Calculated properties

Crystal  Space group  System  Theory  Result  measured
rhombohedral Nb₃Ba₄NaO₁₂  R3m  -  r²SCAN  net magnetic moment 0.0 μB/atom  -
trigonal V₂Tl₂Rb₂O₇  P3̄m1  -  r²SCAN  net magnetic moment 0.0 μB/atom  -
Na2W2O7  P-1  gap: G0W0  G0W0@r²SCAN  calculated least direct gap by G0W0, before the exciton 6.15 eV  -
bronze-phase titanium dioxide  -  -  vdW-DF3-opt2  formation energy -3.3 eV/atom  TiO2 (phase not stated): formation enthalpy = -939.7 kJ/mol (298.15 K)
trigonal In₄SrBaP₄  P3̄m1  -  DD-RSH-CAM with spin-orbit coupling  calculated band gap 0.8 eV  -
Ba2CaF6  P-3m1  -  HSE06  calculated least direct gap 8.56 eV  -
trigonal PtBa₂K₂  P3m1  -  r²SCAN+rVV10, for the best-conducting or the mean polarisation  energy of the lowest plasmon for the best-conducting or the mean polarisation 5.99 eV  -
LiBeSi  P63/mmc  -  r²SCAN  formation energy 0.0 eV/atom  -
triclinic ZnLa₂Si₃O₁₀  P1̄  -  r²SCAN  net magnetic moment 0.0 μB/atom  -
orthorhombic MnAs₂  Pnnm  -  r²SCAN  volume 18 Å³/atom  -
orthorhombic CoTe₂ (cobalt ditelluride)  Pnnm  -  LDA  density 8.49 g/cm³; states at Fermi level 0.89 per eV per atom  density = 8 g/cm³ (marcasite, from X-ray cell)
rhombohedral Mg₂CaTeO₆  R3  -  HSE06  calculated least direct gap 5.15 eV; calculated band gap with spin-orbit coupling 4.97 eV  -
tetragonal BeCu₂Cl₄  I4̄2m  -  r²SCAN  electronic permittivity 3.48; lowest optical vibration 60 cm⁻¹; highest vibration at Γ, with the longitudinal shift 567 cm⁻¹; frequency of Cu in step with its own copies 109 cm⁻¹  -
trigonal Zn₂SrP₂  P3̄m1  -  r²SCAN+rVV10  calculated least direct gap 1.28 eV  smallest direct gap = 1.89 eV (powder, diffuse reflectance)
NiRhH2  R-3m  -  PBEsol  logarithmic mean energy of the phonons that couple 26.8 meV; London penetration depth without defects 41 nm; coherence length without defects 3927 nm; product of λ and the phonons' mean square energy 690 meV²  -
B1 thorium monoarsenide  -  -  PBEsol with the coupling to phonons  Sommerfeld coefficient γ 4.76 mJ/(mol K²)  -